Within DFT (r2SCAN), ZrSiC2 (P6_3mc) is found to have an average volume per atom of 13 A^3/atom. In the lab, NaCl (Fm-3m) shows a volume of 22.43 Å³/atom (diffraction). B2 sodium chloride was studied in DFT (LDA), where its average volume per atom equals 19 A^3/atom. In the lab, CuSe (P63/mmc) shows a volume of 19.31 Å³/atom (diffraction). Within DFT (PBE), beta-copper(II) selenide is found to have an average volume per atom of 20 A^3/atom. sulvanite-type copper tantalum selenide was studied in DFT (LDA), where its directionally averaged hole effective mass (harmonic mean) equals 0.549 m₀. Co2Ti (P6_3/mmc) was studied in DFT (PBE), where its density of states within about 0.4 eV of the Fermi energy equals 1.429 states/eV per atom, its spin polarization P close to the Fermi level equals -17.51 % and its largest single-site spin moment (m_max) equals 0.747 Bohr magnetons. Within PET-MAD-S 1.6 (machine-learned potential), ordered In0.75Ga0.25Te (I422) ((110)-plane biaxial strain: +3%) is found to have an average volume per atom of 34 A^3/atom. Within PBE+D3, Al2NP (R3m) (uniaxially strained by -2% along [1-100]) is found to have an energy relative to the unstrained structure of 2.612 meV per atom and a uniaxial stress σ (positive in tension) of -2.598 GPa. Ta2Br (C2/m) was studied in DFT (PBEsol), where its density of states within about 0.2 eV of the Fermi energy equals 0.695 states/eV per atom, its average Fermi velocity equals 4.046 10⁵ m/s, its isotropic shear modulus μ (Hill approximation) equals 59.41 GPa, its Hill-averaged Young's modulus equals 153.5 GPa, its Voigt-Reuss-Hill Poisson ratio ν_VRH equals 0.291 and its polycrystalline longitudinal sound velocity equals 3.915 km/s.